{"formula": "NaLa2TaSO5", "sg": "Pc", "xc": "GGA-PBEsol", "highest phonon frequency at q = 0 for the cell used in the calculation [cm^-1]": 722.6, "enthalpy of mixing ΔH_mix from the P21/c end members NaLa₂TaO₆ and NaLa₂TaS₆ [meV/atom]": 26.04, "orientationally averaged effective hole mass (harmonic average) [mₑ]": 1.850}
{"formula": "potassium tetrafluoroaurate", "sg": "No. 140", "xc": "SevenNet-l3i5 (machine-learned potential)", "cell volume per atom [Å³/atom]": 18.4, "experiment": "volume = 17.01 Å³/atom (diffraction)"}